{"formula": "orthorhombic Al4 Ta1 Ti1", "sg": "Amm2", "xc": "DFT-PBEsol", "remark": "doubtful: it includes the strain energy of another functional's geometry", "formation energy [eV per atom]": -0.34}
{"formula": "tetragonal O6 Pb1 Sn1 Zr2", "sg": "P4/mmm", "xc": "DFT-PBEsol", "formation energy [eV per atom]": -2.43}
{"formula": "hexagonal Cu1 Ti1", "sg": "P-6m2", "lab value": "Cu1 Ti1 (P4/nmm): formation enthalpy = -22.2 kJ/mol (powder, calorimetry)", "xc": "PET-OMat-S (machine-learned potential)", "formation energy [eV per atom]": 0.09}
{"formula": "MnFe2Al", "sg": "I4/mmm", "xc": "DFT-PBEsol", "remark": "doubtful", "formation energy [eV per atom]": -0.23}
{"formula": "cubic In1 Li1", "sg": "Fd-3m", "xc": "DFT-r2SCAN", "formation energy [eV per atom]": -0.37}
{"formula": "trigonal As6 B3 Ga2 Sc1", "sg": "P3m1", "xc": "PET-OMAD-S (machine-learned potential)", "formation energy [eV per atom]": -0.04}
{"formula": "tetragonal Mg1 O2 Sn1", "sg": "P4mm", "xc": "PBE+D3(BJ)", "formation energy [eV per atom]": -1.78}
{"formula": "cubic barium stannate", "xc": "vdW-DF-cx", "formation energy [eV per atom]": -2.50}
{"formula": "tetragonal Al1 F1 H2", "sg": "P4/mmm", "xc": "DFT-PBEsol", "formation energy [eV per atom]": -1.17}
{"formula": "cubic Cd1 Hf2 O6 Sr1", "sg": "Fm-3m", "xc": "DFT-PBE", "remark": "doubtful: it includes the strain energy of another functional's geometry", "formation energy [eV per atom]": -2.72}
{"formula": "1T-hafnium diselenide", "xc": "PBE+SOC", "remark": "doubtful: it includes the strain energy of another functional's geometry", "formation energy [eV per atom]": -1.32}
{"formula": "tetragonal Ge3 O9 Sn1 Ti2", "sg": "P4/mmm", "xc": "MACE-MPA-0 (machine-learned potential)", "formation energy [eV per atom]": -1.76}
{"formula": "SrCaPb2S6", "sg": "I-42m", "xc": "DFT (LDA)", "remark": "doubtful: it includes the strain energy of another functional's geometry", "formation energy [eV per atom]": -1.02}
{"formula": "orthorhombic Ag1 Ga1 S1 Te1", "sg": "Aem2", "xc": "DFT-PBE", "formation energy [eV per atom]": -0.33}
{"formula": "nickeline (NiAs)", "sg": "P63/mmc", "lab value": "formation enthalpy = -73.3 kJ/mol (298.15 K)", "xc": "DFT (LDA)", "remark": "doubtful: it includes the strain energy of another functional's geometry", "formation energy [eV per atom]": -0.26}
{"formula": "tetragonal Ba1 Fe2 O6 Zr1", "sg": "P4/mmm", "xc": "DFT-PBEsol", "formation energy [eV per atom]": -2.08}